- SrAgSeF (P4/nmm): HSE06 net magnetization 0.0 μ_B/atom
- B2Co2Th (Fddd): r2SCAN ρ_calc 9.83 g/cc, E_coh 5.99 eV/atom, N(E_F) 0.505 per eV per atom
- BrHg5O3 (P-1): r2SCAN+rVV10 ρ_calc 10.46 g/cc, energy above the convex hull of competing phases 42 meV/atom, E_coh 1.90 eV/atom
- As2Cs3V (C2/c): r2SCAN+rVV10 ρ_calc 4.36 g/cc, energy above the convex hull of competing phases 64 meV/atom, E_coh 2.75 eV/atom, N(E_F) 0.36 per eV per atom
- KNaOs2O6 (Imma): r2SCAN volume 14 Å³/atom
- Al2LaNi (Pnma): r2SCAN net magnetization 0.0 μ_B/atom
- half-Heusler LuPdSb (F-43m): r2SCAN calculated E_g (direct) 0.92 eV
- Fe3O8Zn2 (R-3m): r2SCAN+U volume 11 Å³/atom
- EuBrF (R-3m): r2SCAN formation energy per atom -3.2 eV/atom
- ZnB2O4 (C2): HSE06 formation energy per atom -2.2 eV/atom
- B6CaNb2 (P6/mmm): PBE formation energy per atom -0.6 eV/atom
- Cl8FeOs (P2): r2SCAN+U+rVV10 maximum local moment m_max 3.88 Bohr magnetons, magnetization 0.00 T, energy gain of the FM state over the most stable alternative spin configuration -32 meV per magnetic atom
- elpasolite CrF6K2Na: r2SCAN+U net magnetization 0.3 μ_B/atom
- Na2CoI4 (I-42m): r2SCAN maximum local moment m_max 2.49 Bohr magnetons, magnetization 0.11 T, energy gain of the FM state over the most stable alternative spin configuration 0.0 meV per magnetic atom
- Na6NbPS8 (F-43m): r2SCAN volume 40 Å³/atom
- CdO6V2 (Pm): r2SCAN+rVV10 rigidity modulus 17 GPa, E 46 GPa
- BrClYb (Pnma): r2SCAN+rVV10 net magnetization 0.0 μ_B/atom
- BaMg4SiAs2 (P63/mmc): r2SCAN+rVV10 formation energy per atom -0.8 eV/atom
- stibiocolumbite (NbO4Sb): r2SCAN+rVV10 rigidity modulus 50 GPa, E 125 GPa
- TmAu3 (P63/mmc): PBE (remark: 4f moments left out) net magnetization 0.0 μ_B/atom
- Fe4Ge2Yb (P4_2/mnm): r2SCAN formation energy per atom -0.2 eV/atom
- γ-N5P3 (Imm2): HSE06 calculated E_g (direct) 4.82 eV
- I6LaRb3 (R3): r2SCAN formation energy per atom -1.7 eV/atom
- HSi (P-3m1): PBE volume 20 Å³/atom [experiment: volume = 17.15 Å³/atom (diffraction)]